## Bi₂CdN₄Si (I-42m), at a pressure of 10 GPa
DFT-r2SCAN results
a-axis length: 4.975 Å
c-axis lattice parameter: 9.669 Å
density: 8.526 g/cm³
mean nearest-neighbor separation: 1.948 Å
mean distance d_avg of the 4 nearest atoms from the Bi site: 2.315 Å

## Hg₄Se₂SnTe₃ (Cm)
DFT-HSE06 results
remark: doubtful: it includes the strain energy of another functional's geometry
enthalpy of formation: -0.19 eV per atom

## alumina (R3m)
BLYP+D3(BJ) results
average volume per atom: 9.2 Å³/atom
observed: Al2O3 (R-3c): volume = 8.53 Å³/atom (diffraction)

## BeO₄Zn₃ (I-42m), at a pressure of 2.5 GPa
DD-PBE0 results
computed E_g^dir: 4.208 eV

## face-centered cubic aluminum
DFT-PBEsol results
highest Gamma-point phonon wavenumber of the calculated cell: 324.1 cm-1

## AgAu₂InSr₂ (P1)
DFT (LDA) results
density of states within about 0.4 eV of the Fermi energy: 0.526 states/eV per atom

## Ni₅Tl (Cmmm)
DFT-HSE06 results
remark: doubtful: the cell isn't fully relaxed
computed electronic band gap: 0.00 eV

## Rb2NbMnF6 (Fm-3m)
DFT-r2SCAN results
electron band mass: 0.48 mₑ

## InGaAl2Sb4 (P-42m)
DFT-r2SCAN results
harmonic mean of the directional hole effective masses: 0.133 mₑ

## AgAuHgSeSiTe₃ (P1)
DFT (LDA) results
remark: doubtful: it includes the strain energy of another functional's geometry
enthalpy of formation: -0.05 eV per atom

## CoPdSn4 (P4/mmm)
DFT-PBEsol results
density of states within about 0.2 eV of the Fermi energy: 0.451 states/eV per atom
isotropic shear modulus μ (Hill approximation): 37.92 GPa
Hill-averaged Young's modulus: 100.8 GPa
stiffness matrix element C11: 147.8 GPa
stiffness matrix element C12: 71.06 GPa
stiffness matrix element C13: 74.43 GPa

## F₆Na₂Pd (P-3m1), at a pressure of 5 GPa
DFT-r2SCAN results
lowest ω_opt(Γ) (< 0 if imaginary): -130.8 cm-1
mean high-frequency relative permittivity: 2.670
direction-averaged n(0): 1.634
birefringence Δn (n_e − n_o): -0.120

## AlGa₃PSb₃ (Amm2)
HISS results
average volume per atom: 26.3 Å³/atom

## C₂NbSi (P6₃mc)
DFT-HSE06 results
computed electronic band gap: 0.00 eV

## Y2Ga2Al3As7 (R3m)
r2SCAN+D3(BJ) results
enthalpy of formation: -0.65 eV per atom

## AlAu₂CaS₄ (I-42m)
SevenNet-0 (machine-learned potential) results
lowest ω_opt(Γ) (< 0 if imaginary): -56.55 cm-1

## CdPb₂Se₄Sn (P2/m)
rVV10 results
enthalpy of formation: -0.53 eV per atom

## AgAsCu₂Te₄ (I-42m), under biaxial strain of -1.6% in the (001) plane
DFT-r2SCAN results
remark: without LO-TO splitting
top zone-centre optical mode: 196 cm-1

## Mg2Cd2SSe3 (P3m1), +2% biaxial strain in the (11-20) plane
DFT (LDA) results
average volume per atom: 26.4 Å³/atom

## indium selenoiodide (C2/m)
MS2 results
remark: doubtful: it includes the strain energy of another functional's geometry
enthalpy of formation: -0.60 eV per atom

## Al₃BaPt (I4mm)
optPBE-vdW results
enthalpy of formation: -0.68 eV per atom

## Ag₃Ga (P-6m2)
LDA+SOC results
remark: doubtful
⟨v_F⟩: 11.11 10⁵ m/s

## Mg₅S₂Se₃ (Imm2)
SOGGA results
average volume per atom: 24.5 Å³/atom

## kesterite CuLi₂PS₄
HSEsol results
computed electronic band gap: 3.27 eV